Calculations on CuGeAsTe (Pca21) with r2SCAN+rVV10, at 300 K with vibrations yield a mean atomic volume at T = 300 K (r²SCAN, lattice vibrations included) of 24.18 A^3/atom. Calculations on MgRu2P (Cmcm) with r2SCAN, at 300 K with vibrations yield a mean atomic volume at T = 300 K (r²SCAN, lattice vibrations included) of 14.43 A^3/atom. Calculations on Sm3Mg4Ga4 (Immm) with r2SCAN, at 300 K with vibrations yield a mean atomic volume at T = 300 K (r²SCAN, lattice vibrations included) of 22.76 A^3/atom. With r2SCAN, at 300 K with vibrations, we obtain for Nb10C7 (C2/m) a mean atomic volume at T = 300 K (r²SCAN, lattice vibrations included) of 13.11 A^3/atom. With r2SCAN, at 300 K with vibrations, we obtain for V8O (P4_2/mnm) a mean atomic volume at T = 300 K (r²SCAN, lattice vibrations included) of 12.49 A^3/atom. With r2SCAN, at 300 K with vibrations, we obtain for VCoAs (Pnma) a mean atomic volume at T = 300 K (r²SCAN, lattice vibrations included) of 13.01 A^3/atom. Calculations on trigonal tellurium with r2SCAN+rVV10, at 300 K with vibrations yield a mean atomic volume at T = 300 K (r²SCAN, lattice vibrations included) of 34.88 A^3/atom. Measurements on Te (P3121) find a volume of 33.77 Å³/atom (diffraction). With r2SCAN, at 300 K with vibrations, we obtain for ordered Cr2Ga0.5Al0.5C (P-6m2) a mean atomic volume at T = 300 K (r²SCAN, lattice vibrations included) of 11.46 A^3/atom.